crystal  system  theory  remark  valence band maximum below the vacuum level [eV]  experimental value
InBiSb4Se6Te3  sheet  r2SCAN meta-GGA  doubtful  5.57  -
sphalerite (ZnS)  (110) slab, 11.4 Å film  PBE0@PBE  -  7.27  ionisation energy 7.5 eV ((110) face, photoemission)